VAsBr (Cmmm) by HSE03 → magnetic moment per atom 0.11 μB per atom
Y$_{3}$InN$_{4}$ (R-3m) by DFT-PBEsol → theoretical min. direct gap 1.427 eV
β-Si$_{3}$N$_{4}$ (P6$_{3}$/m), -0.8% equibiaxial strain in (10-10) by HSE06@PBE → theoretical band-gap energy 5.95 eV; vs measured: unstrained Si3N4 (amorphous): band gap 5.0 eV (stoichiometric)
InGaNAs (P3m1) by DFT-r2SCAN (remark: doubtful: it includes the strain energy of another functional's geometry) → ΔE$_{f}$ -0.09 eV atom⁻¹
AlLuTa2O8 (P2) by DFT-PBE → ΔE$_{f}$ -3.07 eV atom⁻¹
Zr4Sn2CN (P-3m1) by WC → average volume per atom 17.4 Å^3/atom
Sn$_{2}$Si$_{2}$CGe$_{3}$ (R3m), -1% equibiaxial strain in (0001) by PET-MAD-S 1.6 (machine-learned potential) → strain energy 2.014 meV atom⁻¹, ⟨σ$_{∥}$⟩ (tension positive) -1.574 GPa
NaLiS$_{2}$ (P3m1), +1.5% biaxial strain parallel to (0001), zero out-of-plane strain by HSE06@PBE → theoretical min. direct gap 2.317 eV
Ba2CaWS6 (I4/m), +3% biaxial strain in the (100) plane by HSE06@PBE (remark: doubtful: the step to a band edge, which was taken from another method's bands, may not hold here) → theoretical min. direct gap 1.153 eV
NbTi$_{3}$Si$_{4}$ (Pmmm), -1.5% equibiaxial strain in (100) by DFT-PBE → density of states within about 0.2 eV of the Fermi energy 0.628 states/eV per atom, strain energy 4.646 meV atom⁻¹, ⟨σ$_{∥}$⟩ (tension positive) -3.093 GPa
ZrTi$_{3}$Si$_{4}$ (Pm), +3% equibiaxial strain in (100) by DFT (LDA) → density of states within about 0.4 eV of the Fermi energy 0.426 states/eV per atom
Li$_{5}$PS$_{4}$Cl$_{2}$ (Amm2), -1% equibiaxial strain in (001) by GLLB-SC → average electron effective mass 1.19 m₀
Ge$_{2}$SSe (R-3m) by DFT-PBEsol → lowest zone-center optical phonon frequency (negative if imaginary) -80.83 cm⁻¹
InScSi$_{2}$O$_{7}$ (C2) by DFT-PBE (remark: doubtful) → harmonic mean of the directional hole effective masses 2.434 m₀
Ag$_{3}$PS$_{3}$ (R3c) by PET-OMat-S (machine-learned potential) → ΔE$_{f}$ -0.11 eV atom⁻¹
WMoSi$_{2}$C$_{4}$ (P3m1), -0.5% equibiaxial strain in (0001) by PET-OMAD-S (machine-learned potential) → strain energy 0.719 meV atom⁻¹, ⟨σ$_{∥}$⟩ (tension positive) -1.986 GPa
KScTi$_{2}$O$_{6}$ (Pmm2) by DFT (LDA) → theoretical band-gap energy 2.94 eV
CuCl$_{2}$, 2D sheet, uniaxial strain ε$_{yy}$ = -1.5%, y in-plane and ⊥ shortest lattice vector by PBEsol+U (remark: doubtful: it relaxed to a cell whose proportions differ from the given one's by over 8%) → ionisation energy 7.04 eV
fcc Co by DFT-PBE (remark: doubtful) → density ρ 9.539 g/cc, mean distance to the closest neighbouring atom 2.439 Å, a 3.449 Å, mean distance between the cobalt site and the 12 closest atoms 2.439 Å; vs measured: density 8.8 g/cm³ (fcc, 298 K), a = 3.544 Å (β, face-centered cubic, powder, 291 K, annealed at 793-823 K and quenched, X-ray diffraction)
TaNbC$_{2}$ (P-6m2) by DFT-r2SCAN → ΔE$_{f}$ -0.58 eV atom⁻¹
Ca4P2O (I4/mmm), +2.25% biaxial strain in the (110) plane, other dimensions held by DFT (LDA) → average electron effective mass 0.28 m₀
Mg$_{2}$Sn$_{3}$O$_{8}$ (C2/m) by DFT (LDA) → ΔE$_{f}$ -2.10 eV atom⁻¹
BaPbTi$_{2}$O$_{6}$ (Amm2) by DFT-PBEsol → average volume per atom 12.6 Å^3/atom
Al2MnNi (P4/mmm) by DFT (LDA) → density of states within about 0.2 eV of the Fermi energy 0.493 states/eV per atom, average v$_{F}$ 4.029 10⁵ m/s, spin polarization near the Fermi level -25.46 %, maximum local spin moment 2.088 Bohr magnetons
fcc Ta by DFT-PBE → average volume per atom 18.8 Å^3/atom; vs measured: Ta (P-421m): volume 18.41 Å³/atom (diffraction)
monoclinic ZrO$_{2}$ by HSE06@PBE → theoretical band-gap energy 5.54 eV; vs measured: band gap 5.5 eV
defect chalcopyrite HgIn$_{2}$Te$_{4}$ (I-4) by DFT-PBEsol → ΔE$_{f}$ -0.27 eV atom⁻¹
HfZr$_{2}$SiO$_{8}$ (C2/m), -1% uniaxial deformation along [100] by HSE06@PBE → theoretical band-gap energy 4.47 eV
AgNbO$_{3}$ (R3c) by HSE06@PBE → theoretical min. direct gap 4.100 eV; vs measured: AgNbO3 (Pbcm): band gap 2.8 eV (polycrystal, UV-vis absorption)
SiGe (P2$_{1}$/m) by B3LYP → theoretical band-gap energy 1.74 eV; vs measured: Si0.5Ge0.5 (alloy, amorphous): optical gap 1.45 eV (film, hydrogenated a-Si,Ge:H, about 50 at.% Ge, glow discharge, Tauc plot)
Nb2AsP (Cm) by revPBE → theoretical band-gap energy 0.00 eV
Zn$_{4}$Si$_{3}$GeN$_{8}$ (P1) by LAK → average electron effective mass 0.32 m₀